Simulation summary

## Na6LiAgS4 (sodium lithium silver sulfide) (No. 12), +2% (010) biaxial strain, out-of-plane dimension fixed
HSE06@PBE results
calculated band gap: 3.3 eV

## MgCd5S3Se3 (P3m1), -1.5% biaxial strain in the (0001) plane
LDA results
calculated band gap: 0.5 eV

## CuGaBr4 (copper gallium bromide) (No. 12)
HSE06 results
calculated band gap: 1.7 eV

## NbP (niobium phosphide) (No. 187), -1.5% isotropic strain within the (10-10) plane
r²SCAN results
calculated band gap: 0.0 eV
expt.: unstrained NbP (I41md): band gap 0 eV (a metal, no gap)

## Mo1 S2 Se2 W1 (No. 187), +1% strain applied along the [1-100] axis
PBE+D3(BJ) results
calculated band gap: 0.5 eV
expt.: Mo1 S2 Se2 W1 (alloy, P63/mmc): optical gap 1.74 eV (nanostructure, UV-Vis absorbance)

## 3R-GaSe
rVV10 results
calculated band gap: 0.6 eV
expt.: band gap 2.0 eV

## Ga2AlAs3 (gallium aluminum arsenide) (No. 44), -1.5% isotropic strain within the (001) plane
HSE06@PBE results
calculated band gap: 1.8 eV

## wurtzite CdTe (No. 186)
GW (G₀W₀@PBE) results
calculated band gap: 1.5 eV
expt.: CdTe (wurtzite, P63mc): band gap 1.53 eV (nanostructure, micro-photoluminescence)

## InGaAl2P4 (indium gallium aluminum phosphide) (No. 6), -0.75% strain applied along the [010] axis
PBEsol results
calculated band gap: 1.4 eV

## SnSi2 (P3m1)
WC results
remark: doubtful: the gap is so narrow that the bands may be crossed or inverted
calculated band gap: 0.0 eV

## Ga5AlAs6 (gallium aluminum arsenide) (No. 8)
PBE0@PBE results
calculated band gap: 1.9 eV

## Ga4HfO8 (gallium hafnium oxide) (No. 12)
RPBE results
calculated band gap: 3.0 eV

## AgAl3 intermetallic (No. 139)
WC results
calculated band gap: 0.0 eV

## arsenopyrite-type RuSbS
HSE06 results
calculated band gap: 1.7 eV

## LaLuO3 (lanthanum lutetium oxide) (No. 156), +1.5% isotropic strain within the (0001) plane
GW (G₀W₀@PBE) results
remark: doubtful: the result may have an error that comes from the set-up or the analysis
calculated band gap: 5.2 eV
expt.: LaLuO3 (Pnma): optical gap 5.6 eV (at an unstated temperature, on a single crystal)

## Cl1 N1 Rb4 (No. 12), -2.4% isotropic strain within the (001) plane
PBEsol results
calculated band gap: 0.0 eV